Calculations on C49 titanium disilicide (ε_biax = +2% in the (100) plane) with LDA (remark: without LO-TO splitting) yield a highest zone-center phonon of 454 cm-1. Calculations on ordered Ga₀.₇₅Al₀.₂₅Sb (space group Amm2) (+1.2% strain applied along the [001] axis) with r2SCAN (remark: without LO-TO splitting) yield a highest zone-center phonon of 324 cm-1. Calculations on Cd₂HfSnO₆ (space group R3) (ε_biax = -1.5% in the (0001) plane) with PBEsol (remark: without LO-TO splitting) yield a highest zone-center phonon of 742 cm-1. With PET-MAD-S 1.6 (machine-learned potential), we obtain for HfZr2N2 (space group Immm) (remark: without LO-TO splitting) a highest zone-center phonon of 520 cm-1. With CHGNet 0.3.0 (machine-learned potential), we obtain for Ta2Co3Cu (space group R-3m) (+2.25% shear strain between [0001] and [1-100]) (remark: without LO-TO splitting) a highest zone-center phonon of 289 cm-1. With PBEsol, we obtain for ordered ZnS₀.₈Se₀.₂ (space group Imm2) (remark: without LO-TO splitting) a highest zone-center phonon of 333 cm-1. Calculations on PtN₂O₂ (space group R3̄m) (at p = 3 GPa) with rVV10 (remark: without LO-TO splitting) yield a highest zone-center phonon of 2418 cm-1. Calculations on ordered Ga₀.₅Al₀.₅As₀.₇₅Sb₀.₂₅ (space group C2) ((001) plane strained biaxially by -3%, remaining dimensions unchanged) with GFN1-xTB (tight binding) (remark: without LO-TO splitting) yield a highest zone-center phonon of 400 cm-1. Calculations on bismuth(III) telluride (space group I4₁md) with LDA (remark: without LO-TO splitting) yield a highest zone-center phonon of 140 cm-1. In the lab, Bi2Te3 (R-3m) shows a highest zone-centre phonon of 134 cm⁻¹ (single crystal, 298 K, A1g Raman mode, bulk, Raman spectroscopy). Calculations on CaAuLi (space group Imm2) (constrained to the CaAuAg lattice) with PET-OMAD-S (machine-learned potential) (remark: without LO-TO splitting) yield a highest zone-center phonon of 353 cm-1. With PBEsol, we obtain for double perovskite Ba₂YSbO₆ (remark: without LO-TO splitting) a highest zone-center phonon of 759 cm-1. Calculations on AlGaO2Cl2 (space group Pmm2) with r²SCAN+D3(BJ) (remark: without LO-TO splitting) yield a highest zone-center phonon of 782 cm-1. With PBEsol, we obtain for ordered InAs₀.₂₅Sb₀.₇₅ (space group Pmm2) (ε_biax = +1% in the (001) plane) (remark: without LO-TO splitting) a highest zone-center phonon of 199 cm-1. Calculations on Ir3Au (space group R-3m) with SevenNet-0 (machine-learned potential) (remark: without LO-TO splitting) yield a highest zone-center phonon of 140 cm-1. With MACE-MPA-0 (machine-learned potential), we obtain for Ag₄S₃ (space group I4₁/amd) (remark: without LO-TO splitting) a highest zone-center phonon of 333 cm-1. With PBEsol, we obtain for TiNH (space group F4̄3m) (remark: without LO-TO splitting) a highest zone-center phonon of 1098 cm-1. With PBEsol, we obtain for MnP-type platinum silicide ((100) plane strained biaxially by +3%, remaining dimensions unchanged) (remark: without LO-TO splitting) a highest zone-center phonon of 381 cm-1. Calculations on PbSi₂CGe₂ (space group Imm2) (constrained to the SnSi₂CGe₂ lattice) with PET-MAD-S 1.6 (machine-learned potential) (remark: without LO-TO splitting) yield a highest zone-center phonon of 552 cm-1. With HSE06, we obtain for Cu₂CdSiSeTe₃ (space group Cm) (-3% uniaxial deformation along [100], cell otherwise fixed) (remark: without LO-TO splitting) a highest zone-center phonon of 399 cm-1. Calculations on wolframite-type nickel molybdate (space group P2/c) (+2.4% uniaxial deformation along [100], cell otherwise fixed) with HSE06 (remark: not the ground state; without LO-TO splitting) yield a highest zone-center phonon of 882 cm-1. In experiments on unstrained NiMoO4 (P2/c), the highest zone-centre phonon is 852 cm⁻¹ (polycrystal, 295 K, Raman spectroscopy). With PET-OMat-S (machine-learned potential), we obtain for ZrTaV₂Ge₂ (space group P4mm) (remark: without LO-TO splitting) a highest zone-center phonon of 306 cm-1. With PET-OMat-S (machine-learned potential), we obtain for LuBrI₂ (space group P2₁/m) (remark: doubtful: it relaxed to a cell whose proportions differ from the given one's by over 8%; without LO-TO splitting) a highest zone-center phonon of 159 cm-1. With r2SCAN, we obtain for Be₃CdTe₄ (space group P4̄3m) (remark: without LO-TO splitting) a highest zone-center phonon of 469 cm-1. Calculations on MgV₂S₆ (space group C2/m) (ε_biax = +3% in the (001) plane) with PBEsol (remark: without LO-TO splitting) yield a highest zone-center phonon of 529 cm-1. Calculations on CrSbF₆ (space group R3̄) with PBEsol (remark: without LO-TO splitting) yield a highest zone-center phonon of 556 cm-1. Calculations on B₂Al₄N₅As (space group P3m1) with r2SCAN (remark: without LO-TO splitting) yield a highest zone-center phonon of 1118 cm-1. With MACE-MPA-0 (machine-learned potential), we obtain for Ge₃Si₆C (space group Cm) (+3% strain applied along the [001] axis) (remark: without LO-TO splitting) a highest zone-center phonon of 456 cm-1. With PBEsol, we obtain for MgCdSTe (space group R3m) (remark: without LO-TO splitting) a highest zone-center phonon of 276 cm-1. Calculations on BaAg2Sn2 (space group I4/mmm) (-1.5% biaxial strain in the (100) plane) with PET-OMAD-S (machine-learned potential) (remark: without LO-TO splitting) yield a highest zone-center phonon of 167 cm-1. Calculations on W5Ta4 (space group C2/m) (on the lattice of W5Mo4) with r2SCAN (remark: without LO-TO splitting) yield a highest zone-center phonon of 227 cm-1. With PBEsol, we obtain for ZrNbAlC (space group P-6m2) (remark: without LO-TO splitting) a highest zone-center phonon of 616 cm-1. With PET-OMAD-S (machine-learned potential), we obtain for YLu₃Zr₂P₆ (space group Amm2) (ε_biax = +0.75% in the (010) plane) (remark: without LO-TO splitting) a highest zone-center phonon of 341 cm-1.